Calculated properties

Compound  Space group  Case  Functional  Remark  Result  observed
α-uranium trioxide  P-3m1  -  HSE06  -  theoretical Eg (direct) 3.413 eV  UO3 (P21): band gap 2.17 eV (experimental value quoted from Idriss)
NiCo2HfO6  R3  -  PBEsol+U  doubtful: the run may have ended in a false, metastable or unconverged electronic or spin state  total magnetic moment per atom 0.20 μ_B/atom  -
InSc4N5  I4/m  (001) plane strained biaxially by +1.5%  optB88-vdW  -  hole conductivity effective mass (directional harmonic mean) 0.448 m0  -
CoNiPt2  Pmmm  Pmmm-type order, 50% pairs of dissimilar atoms  WC  -  total magnetic moment per atom 0.81 μ_B/atom  -
NbMo6  R-3m  +1.2% biaxial strain in the (0001) plane  HLE17  -  D(E) averaged from about 0.2 eV below to about 0.2 eV above EF 0.612 states/eV per atom  -
Pb4As2O  I4mm  -  GAM  doubtful: so small a gap may close between the k-points  theoretical bandgap 0.08 eV  -
NbMoSiC3  P3m1  -  PET-OMat-S (machine-learned potential)  -  bulk elastic modulus 195 GPa  -
rhombohedral graphite (carbon)  -  +2.4% [1-100] uniaxial strain  rev-vdW-DF2  -  mean atomic volume 8.9 Å³/atom  unstrained C (R-3m): volume 8.74 Å³/atom (diffraction)
BaNa2SiS3Se  P1  -  r²SCAN  -  E_onset (α = 10 μm⁻¹) 4.210 eV; reflectance (589 nm) 14.54 %; RI at 589 nm 2.233; extinction coefficient k at 589 nm 0.000; RI at 193 nm 2.265; extinction coefficient k at 193 nm 1.376  -
Pb4PtSe2Te3  I4mm  -  GGA-PBEsol  -  mean atomic volume 28.3 Å³/atom  -
CoAu5In2Bi2  P3m1  at a pressure of 1 GPa  GGA-PBEsol  doubtful  D(E) averaged from about 0.2 eV below to about 0.2 eV above EF 0.476 states/eV per atom  -
CaCd2SSe2  Imm2  -  r²SCAN  -  bulk elastic modulus 48 GPa  -